DFT-LDA predicts that HfN3TiZr (P3m1) has a density of electronic states g(E) within roughly 0.4 eV on either side of the Fermi level of 0.336 states/eV per atom.

GGA-PBE gives Al2Ga3InP6 (Pm) (+1% axial strain in the [010] direction) an E_strained − E_unstrained of 0.796 meV per atom and a uniaxial stress (tension positive) of 1.161 GPa.

GGA-PBE gives MnO4Se (Cmcm) (in the ferromagnetic phase) a maximum local spin moment of 4.064 Bohr magnetons. Experimentally, MnO4Se (α, NiSO4 type, Cmcm) has an ordered moment of 4.76 μB (for Mn, 5 K, neutron diffraction).

GGA-PBE predicts that glaserite-type Cr2K3NaO8 has a lattice parameter a of 5.950 Å, a cell parameter along the c axis of 7.625 Å, a theoretical density of 2.644 g/cc, an average distance from each atom to its closest neighbor of 1.941 Å, a shortest Na–neighbor distance in the first coordination shell of 2.401 Å and a longest center-to-vertex distance in the Na coordination polyhedron of 2.401 Å. Experiment gives it a = 5.858, c = 7.523 Å (diffraction) and a density of 2.767 g/cm³ (hexagonal).

r2SCAN+D3(BJ) predicts that H2O4Se (P2_12_12_1) (+0.5% axial strain in the [010] direction) has a calculated lowest direct bandgap of 4.291 eV.

r2SCAN meta-GGA predicts that AgInLi2 (F-43m) has a volume per atom of 17.4 Å³/atom. Experimentally, it has a volume of 17.74 Å³/atom (diffraction).

PET-OMAD-S (machine-learned potential) predicts that CoPdSbAs (Pmm2) (-2.4% biaxial strain in the (001) plane) has an E_strained − E_unstrained of 9.950 meV per atom and an average in-plane stress (tensile positive) of -3.979 GPa.

GGA-PBE gives AsCa2Li2P (Pmm2) (remark: doubtful: the gap is so narrow that the bands may be inverted) a conduction-band effective mass of 0.62 m_0.

rev-vdW-DF2 predicts that CuO6Sn5 (P4mm) ((001) in-plane biaxial strain of -2.4%) has a (001) out-of-plane strain of 2.228 %.

rev-vdW-DF2 gives Sn3CdO4 (Cm) a harmonic mean of the directional hole effective masses of 1.521 m_0.

GFN1-xTB (tight binding) gives SiSn (P3m1) ((11-20) in-plane biaxial strain of -1%) a volume per atom of 27.0 Å³/atom.

r2SCAN+rVV10 predicts that 2H delafossite CuInO2 (-3.6% equibiaxial strain in (0001), other strain components zero) (remark: without LO-TO splitting) has a highest phonon wavenumber at q = 0 (without LO–TO splitting) of 794 cm-1. Experiment gives unstrained CuInO2 (3-layer polytype, R-3m) a highest zone-centre phonon of 678 cm⁻¹ (powder, Raman).

r2SCAN+rVV10 predicts that AlBP2 (P-3m1) (constrained to the AlBAs2 lattice) has a density of electronic states g(E) within roughly 0.2 eV on either side of the Fermi level of 0.319 states/eV per atom.

SevenNet-0 (machine-learned potential) predicts that Al2O6TiY (P-3m1) has an elastic modulus C44 of 117.4 GPa.

GGA-PBEsol predicts that rhombohedral GaLaO3 (R-3c) ((0001) in-plane biaxial strain of +0.75%) has a calculated band gap of 3.55 eV. Experiment gives unstrained GaLaO3 (Pnma) a band gap of 4.4 eV.

DFT-LDA gives BiKO6Ti2 (Pmm2) a heat of formation of -2.85 eV atom⁻¹.

rev-vdW-DF2 gives GeO2Sn (Cm) a conduction-band effective mass of 0.34 m_0.

PET-OMat-S (machine-learned potential) predicts that AlAu2Sn (P-6m2) (-2.25% [0001] uniaxial strain, lateral dimensions fixed) (remark: without LO-TO splitting) has a highest phonon wavenumber at q = 0 (without LO–TO splitting) of 191 cm-1.

GGA-PBEsol predicts that hcp Al (P63/mmc) (-1% biaxial strain in the (0001) plane) has a lattice parameter a of 2.799 Å, a cell parameter along the c axis of 4.800 Å, a theoretical density of 2.751 g/cc, an average distance from each atom to its closest neighbor of 2.799 Å, a shortest Al–neighbor distance in the first coordination shell of 2.799 Å and a longest center-to-vertex distance in the Al coordination polyhedron of 2.893 Å. As measured, unstrained Al (phase not stated) has a density of 2.7 g/cm³ (293 K, cubic).

GGA-PBE predicts that a sheet of Hf2Se3S has a conduction-band effective mass of 0.34 m_0.

DFT-LDA gives TaN (P63/mmc) a density of electronic states g(E) within roughly 0.2 eV on either side of the Fermi level of 0.259 states/eV per atom.

GGA-PBE predicts that A15 Nb3Sn (Pm-3n) (external pressure of 6 GPa) has a density of electronic states g(E) within roughly 0.2 eV on either side of the Fermi level of 1.408 states/eV per atom.

rVV10 gives hexagonal GeSb4Te7 (P-3m1) ((0001) in-plane biaxial strain of +2.4%) an E_strained − E_unstrained of 7.578 meV per atom and an average in-plane stress (tensile positive) of 1.490 GPa.

GGA-PBE gives BrPPbRb2 (Cmmm) a volume per atom of 40.6 Å³/atom.